First-principles data

Sr2SnI6 (C2/m) by rVV10 => bulk modulus B 15 GPa
Y₆Ge₃Se₂S (C2/m) by PET-OMAD-S (machine-learned potential) => bulk modulus B 70 GPa
MnCo3B2 (Fmm2) by PBEsol => bulk modulus B 265 GPa
Al₃PtTa₂ (P3m1) by SevenNet-0 (machine-learned potential) (remark: doubtful: it relaxed to a cell whose proportions differ from the given one's by over 8%) => bulk modulus B 141 GPa
Sc3NiAl4 (Im-3m) by LDA => bulk modulus B 96 GPa
BiCa₂Br (R3̄m) by optB88-vdW => bulk modulus B 27 GPa
AgZrMg₄ (P4/mmm) by PET-MAD-S 1.6 (machine-learned potential) => bulk modulus B 51 GPa
CoCuAu8 (Cmmm) by PBEsol (remark: not the ground state) => bulk modulus B 174 GPa
Cu2CdSnSe3Te (Cm) by BEEF-vdW => bulk modulus B 45 GPa
In₅ScN₆ (P4̄m2) by PBEsol => bulk modulus B 138 GPa
Ba2NbSnO6 (P4/mmm) by MACE-MPA-0 (machine-learned potential) => bulk modulus B 108 GPa
Na2TlNbO4 (I-42m) by MACE-MPA-0 (machine-learned potential) (remark: doubtful: it relaxed to a cell whose proportions differ from the given one's by over 8%) => bulk modulus B 27 GPa
Ta2CO (P-3m1) by PBEsol => bulk modulus B 285 GPa
ScK₂SbTe₂S₂ (P2/m) by PBEsol => bulk modulus B 35 GPa
Be2CdSe2Te (Cmc21) by PBEsol => bulk modulus B 63 GPa
In₆P₃SbAs₂ (Cm) by MACE-MPA-0 (machine-learned potential) => bulk modulus B 55 GPa
SnRhScMg (F4̄3m) by PBEsol => bulk modulus B 100 GPa
Sn₅C₄Ge (I4̄) by PET-MAD-S 1.6 (machine-learned potential) => bulk modulus B 106 GPa
Pb₄SrSe₅ (Immm) by HSE06 => bulk modulus B 49 GPa
W₄NbSc (F4̄3m) by PBEsol => bulk modulus B 229 GPa
Zn₄MgS₄Se (R3m) by PET-OMat-S (machine-learned potential) => bulk modulus B 62 GPa
Pd₆WTa (Cmmm) by PBEsol => bulk modulus B 251 GPa
Ca₄N₂ClI (R3̄m) by GAM => bulk modulus B 51 GPa
cubic TiS2 (Fd-3m) by PBEsol => bulk modulus B 53 GPa [experiment: TiS2 (P-3m1): bulk modulus 45.9 GPa (by x-ray diffraction under pressure)]